Simulation summary

| crystal | space group | case | theory | result | measured |
|---|---|---|---|---|---|
| Ga | Cmce | -1.2% biaxial strain in the (001) plane | DFT (PBEsol) | cell volume per atom 19.1 Å3/atom | unstrained Ga (Cmce): volume 19.59 Å³/atom (diffraction) |
| orthorhombic manganese(III) phosphate | No. 63 | biaxially strained by +2% in the (001) plane | DFT (PBEsol) | D(E) averaged from about 0.4 eV below to about 0.4 eV above EF 0.147 states/eV per atom; DOS spin polarization near EF 99.94 %; highest spin moment of any atom 3.208 μB | - |
| 2H-ScCuO2 | P63/mmc | +2.4% biaxial strain in the (10-10) plane | rigid-ion Morse (force field) | strain energy per atom 16.85 meV atom⁻¹; average in-plane stress (σxx + σyy)/2 (tensile > 0) 8.357 GPa | - |
| monoclinic intermetallic KYAg8 | No. 12 | biaxially strained by -3% in the (001) plane | DFT (PBEsol) | D(E) averaged from about 0.2 eV below to about 0.2 eV above EF 0.354 states/eV per atom | - |